Calculated properties

With an index that was given by hand, we obtain for WMo$_2$NiB$_3$ (Cmcm) (gap: HSE06) (remark: with an index that was given by hand) a reticle-induced offset in best focus between two pitches of 10.2 nm, a thickness for OD 3 at 193 nm of 45 nm, a dense-line contrast of the mask of 92.7 %, a film n at 193 nm of 1.40 and a k (film, λ = 193 nm) of 2.42.

Calculations on Ba$_3$NbAs$_3$O (Pnma) with DD-r2SCANH with spin-orbit coupling yield a DD-r2SCANH minimum direct gap minus fundamental gap of 0.04 eV.

Calculations on potassium pentavanadate (P31m) with r2SCANh yield a volume per atom of 14.8 Å^3/atom. When it is measured, the volume is 14.72 Å³/atom (100 K, diffraction).

With r²SCAN, we obtain for the (104) face of TiNb$_4$Mo$_3$ (P4/mmm) an E$_{vac}$ − E$_F$ of 4.59 eV.

With r²SCAN, we obtain for defect chalcopyrite HgGa2Se4 (I-4) an a-axis lattice thermal conductivity at 300 K (r2SCAN, phonon BTE) of 2.06 W m⁻¹ K⁻¹, a b-axis lattice thermal conductivity at 300 K from the Boltzmann transport equation with r2SCAN of 2.06 W m⁻¹ K⁻¹, a κ$_{ph}$ ∥ c (300 K, BTE, r2SCAN) of 2.09 W m⁻¹ K⁻¹, a phonon mean free path at which the normalized cumulative κ$_L$ reaches 0.5 (BTE with r2SCAN, T = 300 K) of 95.4 nm, a mean κ$_{lat}$ at 300 K with no phonon–isotope scattering (r2SCAN phonon BTE) of 2.09 W m⁻¹ K⁻¹ and a proportion of heat-carrying phonon scattering due to four-phonon interactions in an r2SCAN BTE calculation at 300 K of 15.8 %.

Calculations on Sr2Zn2GaSi (Fmmm) with Meep, on r2SCAN yield an extinction ratio of the wire-grid polariser at a wavelength of 248 nm of 20.6 dB and a transmittance of the wire-grid polariser at a wavelength of 248 nm of 44 %.

With r²SCAN, we obtain for the (10$\bar{1}$1) face of LaCo$_2$Ga$_9$ (P6/mmm) (spin polarisation off) an E$_{vac}$ − E$_F$ of 3.79 eV.

Calculations on Zr$_3$Co$_4$Ge$_2$Si$_2$ (Immm) with PBEsol yield a shear modulus μ of 107 GPa and a Young modulus of 269 GPa.

With HSE06, we obtain for cubic lanthanum gallate a calculated VBM–CBM gap of 4.74 eV. As measured, LaGaO3 (orthorhombic perovskite, Pnma) has a band gap of 4.4 eV.

Calculations on Tm$_2$Ni$_2$In (P4/mbm) with r²SCAN yield a λ$_{ep}$⟨(ħω)²⟩ with the r²SCAN functional of 67 meV² and an α²F-weighted log-average phonon energy from r2SCAN of 12.3 meV.

With isotropic Eliashberg theory in r2SCAN, we obtain for Ti$_4$WC$_5$ (R$\bar{3}$m) a T$_c$ obtained from the isotropic Eliashberg equations with the r²SCAN functional of 3.5 K.

With r²SCAN, we obtain for AgBiOSe (P4/nmm) a ρ$_{calc}$ of 8.96 g/cm³, an energy relative to competing phases of -8 meV atom⁻¹ and an E$_{coh}$ of 3.34 eV atom⁻¹.

Calculations on AgCu$_2$TaSe$_4$ (P$\bar{4}$2m) with r2SCAN+rVV10 yield an a-axis lattice thermal conductivity at 300 K (r2SCAN, phonon BTE) of 4.55 W m⁻¹ K⁻¹, a b-axis lattice thermal conductivity at 300 K from the Boltzmann transport equation with r2SCAN of 4.55 W m⁻¹ K⁻¹, a κ$_{ph}$ ∥ c (300 K, BTE, r2SCAN) of 2.99 W m⁻¹ K⁻¹, a phonon mean free path at which the normalized cumulative κ$_L$ reaches 0.5 (BTE with r2SCAN, T = 300 K) of 98.8 nm, a mean κ$_{lat}$ at 300 K with no phonon–isotope scattering (r2SCAN phonon BTE) of 4.07 W m⁻¹ K⁻¹ and a proportion of heat-carrying phonon scattering due to four-phonon interactions in an r2SCAN BTE calculation at 300 K of 21.0 %.

With r²SCAN, we obtain for gallium iodate (P6$_3$) an E$_{form}$ of -0.62 eV atom⁻¹.

Calculations on yttrium hafnate pyrochlore with r²SCAN yield a shear modulus μ of 103 GPa and a Young modulus of 260 GPa.

Calculations on WS2 (R3m) with HSE06+D3 yield a volume per atom of 16.7 Å^3/atom. As measured, WS2 (R3m) has a volume of 17.74 Å³/atom (diffraction).

Calculations on Na2Ba2In (I4/mmm) with r2SCAN, from the Fermi surface yield an average plasma frequency of 3.38 eV.

With HSE06 with spin-orbit coupling where it matters, over all directions, we obtain for rhombohedral lanthanum tungsten nitride an electron effective mass m* of 1.00 m_0.

With r2SCAN+rVV10, we obtain for AlTaO4 (Pbcn) a calculated VBM–CBM gap of 3.91 eV.

With r²SCAN, we obtain for AgZn3 (P63/mmc) a magnetic moment per atom of 0.00 μ_B/atom.

With r2SCAN+DMFT at 600 K with J = 0.2 eV and a fixed double counting, we obtain for Heusler Co$_2$FeSi (j: 0.2, double counting: fixed, bands: r2scan, kelvin: 600) a relative change in resistivity for a tenfold reduction in the assumed scattering rate of 38 % and an electronic thermal conductivity κ$_e$ in the paramagnetic state at 600 K from DMFT of 17.8 W m⁻¹ K⁻¹.

With Boltzmann equation in r2SCAN, with Mg's mass set to 137.3, we obtain for MgZr$_2$O$_5$ (Cmcm) (temperature: 300, mass of: Mg, mass: 137.3) a coherence fraction κ$_C$/(κ$_P$ + κ$_C$) at 300 K from r2SCAN BTE calculations with one element's mass modified of 6.66 %, a Γ$_{4ph}$/Γ$_{total}$ of heat-carrying phonons at 300 K (r2SCAN, BTE, mass of one element changed) of 9.2 %, a κ-weighted median phonon MFP at 300 K with mass substitution on one element (Boltzmann transport, r2SCAN meta-GGA) of 61.0 nm, a κ$_L$ along a at 300 K (BTE, r2SCAN, one element's mass modified) of 7.22 W m⁻¹ K⁻¹, a b-axis lattice thermal conductivity at 300 K (BTE, r2SCAN) with the atomic mass of one element changed of 5.88 W m⁻¹ K⁻¹ and a κ$_{ph}$ ∥ c (300 K, phonon BTE, DFT-r2SCAN, modified mass for one element) of 6.31 W m⁻¹ K⁻¹.

Calculations on the (31$\bar{2}$) face of Ni$_8$Ir$_3$ (C2/m) with r²SCAN yield an E$_{surf}$ of 2.12 J/m2.

With AMSET without the carriers' screening of phonons (r2SCAN's bands fitted to HSE06's, with spin-orbit coupling), we obtain for ordered Mg$_{0.75}$Hg$_{0.25}$Te (I$\bar{4}$2m) (temperature: 600, bands: hse06, carriers: holes, doping: 19) a thermoelectric power from AMSET for 10¹⁹ holes/cm³ at 600 K of 422 uV/K, a (S²σ)_max for hole doping (AMSET, T = 600 K) of 8.1 μW/(cm K²), an AMSET best-axis power factor S²σ at optimal hole doping at 600 K of 8.2 μW/(cm K²), a thermoelectric power factor (PF) anisotropy ratio, best/worst axis, with hole doping optimized for the best axis (AMSET, T = 600 K) of 1.1 and a peak p-type ZT at 600 K with an assumed lattice thermal conductivity of 0.37.

Calculations on alpha-zinc orthovanadate with r2SCAN0 yield a static ε$_r$ of 12.7.

With Boltzmann equation in r2SCAN+U, we obtain for ilmenite-type CuVO$_3$ (R$\bar{3}$) a κ$_C$/(κ$_P$ + κ$_C$) at T = 300 K (r2SCAN+U phonon BTE) of 15.24 %, a κ$_{lat}$ anisotropy ratio (max/min) at 300 K from BTE calculations using r2SCAN with a Hubbard U correction of 1.90, a lowest directional κ$_L$ at 300 K (r2SCAN+U, phonon BTE) of 2.20 W m⁻¹ K⁻¹, a mean fractional linewidth ⟨Γ/ω⟩ at T = 300 K from the r2SCAN+U phonon Boltzmann equation of 4.68 % and a directionally averaged κ$_L$ at 300 K (BTE, r2SCAN+U) of 3.52 W m⁻¹ K⁻¹.

With r²SCAN, we obtain for the (011) face of Ti$_3$GaN (Cmcm) an E$_{surf}$ of 2.16 J/m2.

Calculations on the (311) face of Sc$_2$RuIr (Fm$\bar{3}$m) with r²SCAN yield an E$_{surf}$ of 2.35 J/m2.

With r²SCAN, we obtain for Cd$_2$TiO$_4$ (P4$_3$22) a κ$_L$ along the highest-κ direction at 300 K (r2SCAN, BTE) of 3.69 W m⁻¹ K⁻¹.

With r²SCAN, we obtain for CaSc4Si3O13 (P63) a magnetic moment per atom of 0.00 μ_B/atom.

With r2SCAN+rVV10, we obtain for PbY2O2 (I4/mmm) an incompressibility of 69 GPa.

Calculations on NdTa$_3$O$_9$ (P2$_1$/m) with r2SCAN+rVV10 (remark: 4f moments left out) yield a magnetic moment per atom of 0.00 μ_B/atom.